Simulation summary

crystal  symmetry  system  functional  remark  result  measured
GeWO<sub>5</sub>  Pmma  +1.5% uniaxial strain along [100]  MACE-MPA-0 (machine-learned potential)  -  strain energy 1.753 meV/atom; uniaxial stress σ (positive in tension) 3.267 GPa  -
wurtzite BeTe  P63mc  +0.75% uniaxial strain along [11-20]  LDA  -  strain energy 0.340 meV/atom; uniaxial stress σ (positive in tension) 0.840 GPa  -
FeB-type TiB  -  +1% biaxial strain in the (001) plane, other dimensions held  LDA  -  average nearest-neighbour interatomic distance 2.064 Å; minimum first-shell distance around B 1.800 Å; longest B–X distance (X = first-shell neighbor) 1.800 Å  -
α-cristobalite SiO<sub>2</sub>  -  at 4 GPa  PBEsol  -  calculated energy band gap 5.74 eV  SiO2 (quartz, P3121) at ambient pressure: band gap = 9.0 eV (approximate)
B<sub>4</sub>P<sub>2</sub>AsSb  R3m  -  PBE+D4  -  mean atomic volume 13.5 Å^3/atom  -
TaC  P63/mmc  -  r2SCAN  -  wavenumber of the lowest-lying optical phonon at the Brillouin zone centre (negative if imaginary) 173.4 1/cm  -
YScSi<sub>2</sub>O<sub>7</sub>  C2  +3.6% biaxial strain in the (001) plane  PBEsol  without LO-TO splitting  highest phonon wavenumber at q = 0 (without LO–TO splitting) 998 1/cm  -
CuZn  R-3m  +1.5% biaxial strain in the (0001) plane  PBEsol  -  unit-cell parameter a 2.659 Å; lattice parameter c 12.36 Å; density 8.487 g cm⁻³; average nearest-neighbour interatomic distance 2.569 Å; minimum first-shell distance around Zn 2.569 Å; longest Zn–X distance (X = first-shell neighbor) 2.659 Å  unstrained CuZn (zhanghengite, Pm-3m): density = 8.32 g/cm³ (calculated from X-ray cell)
CoPt<sub>2</sub>NiV<sub>4</sub> intermetallic  Pm  -  revPBE  -  calculated energy band gap 0.00 eV  -
L10 NiCu  P4/mmm  -  PBEsol  -  heat of formation 0.05 eV atom⁻¹  -
Y<sub>2</sub>GeSiO<sub>7</sub>  Cm  -0.75% uniaxial strain along [001]  PBE  -  mean atomic volume 13.9 Å^3/atom  -
Co<sub>3</sub>Ni<sub>2</sub>Si<sub>10</sub> (cobalt nickel silicide)  C2/m  -  PBE  -  heat of formation -0.43 eV atom⁻¹  -
CsGeI<sub>2</sub>Br  Pmmm  -1% biaxial strain in the (001) plane  r2SCAN  doubtful  m<sub>e</sub>* 0.20 mₑ  -
Ba<sub>3</sub>Fe<sub>2</sub>Mn<sub>3</sub>O<sub>12</sub> (barium iron manganese oxide)  P-62m  -  PBE+U  -  magnetic moment 0.95 μB/atom  -
Ru2CoNiSi8  P4mm  -  RPBE  -  calculated energy band gap 0.00 eV  -
CuCo2O4  Imma  -  PBE+U  -  maximum local spin moment 2.540 μ_B  -
La<sub>2</sub>TiO<sub>5</sub> (lanthanum titanium oxide)  Pnma  +1% biaxial strain in the (001) plane  r2SCAN  -  harmonic mean of the directional hole effective masses 2.619 mₑ  -
V<sub>2</sub>WGe<sub>6</sub> (vanadium tungsten germanide)  C222  -  PBE  -  unit-cell parameter a 4.853 Å; unit cell dimension b 8.399 Å; lattice parameter c 6.647 Å; density 8.844 g cm⁻³; average nearest-neighbour interatomic distance 2.605 Å  -
AgO  P42/mmc  -0.8% biaxial strain in the (001) plane  PBEsol  without LO-TO splitting  highest phonon wavenumber at q = 0 (without LO–TO splitting) 480 1/cm  -
CoAg<sub>3</sub> intermetallic  P-6m2  -  MACE-MPA-0 (machine-learned potential)  -  Hill-averaged shear modulus G<sub>H</sub> 32.92 GPa; VRH-averaged elastic modulus E 88.99 GPa; C<sub>11</sub> 160.1 GPa; C<sub>12</sub> 96.09 GPa; C<sub>13</sub> 57.76 GPa; C<sub>33</sub> 159.3 GPa  -
LuAl<sub>3</sub>O<sub>6</sub> (lutetium aluminum oxide)  R3  -  PBE+D3  doubtful: it includes the strain energy of another functional's geometry  heat of formation -3.12 eV atom⁻¹  -
marcasite-type RuP<sub>2</sub>  -  -3% biaxial strain in the (100) plane  CHGNet 0.3.0 (machine-learned potential)  -  mean atomic volume 14.7 Å^3/atom  unstrained RuP2 (Pnnm): volume = 14.42 Å³/atom (diffraction)
Zn8S3Se3Te2  P3m1  -  Stillinger-Weber (force field)  -  C<sub>44</sub> 29.20 GPa  -
ordered Hf<sub>0.5</sub>Ti<sub>0.5</sub>Si<sub>0.5</sub>Ge<sub>0.5</sub>  Pm  -2% biaxial strain in the (001) plane  PBEsol  -  mean atomic volume 15.9 Å^3/atom  -
NbWS<sub>2</sub>Se<sub>2</sub>  Pm  +0.75% uniaxial strain along [010]  LDA  -  mean density of states in a window of roughly ±0.4 eV centred on E<sub>F</sub> 0.382 states/eV per atom  -
Au<sub>3</sub>In<sub>4</sub>Sn<sub>2</sub> intermetallic  P3m1  -  r2SCAN  -  unit-cell parameter a 4.653 Å; lattice parameter c 11.63 Å; density 9.803 g cm⁻³; average nearest-neighbour interatomic distance 2.858 Å  -
VNbO<sub>4</sub> (vanadium niobium oxide)  I-4m2  -  PBE+U  -  magnetic moment 0.33 μB/atom  -
ordered SnS<sub>0.25</sub>Se<sub>0.25</sub>Te<sub>1.5</sub>  Pm  -  rev-vdW-DF2  -  heat of formation -0.11 eV atom⁻¹  -
β-Si<sub>3</sub>N<sub>4</sub>  -  started as P63/m  LDA  -  calculated energy band gap 4.14 eV  Si3N4 (amorphous): band gap = 5.0 eV (approximate value)
monoclinic CoGe  C2/m  +3% biaxial strain in the (001) plane  PET-MAD-S 1.6 (machine-learned potential)  -  mean atomic volume 13.5 Å^3/atom  -
ordered InP<sub>0.25</sub>As<sub>0.25</sub>Sb<sub>0.5</sub>  I-4  -  LDA  -  mean atomic volume 29.7 Å^3/atom  -
GeBiSbSe<sub>4</sub>  -  2D form, +1.2% biaxial strain in its plane  LDA  doubtful  workfunction 5.86 eV  -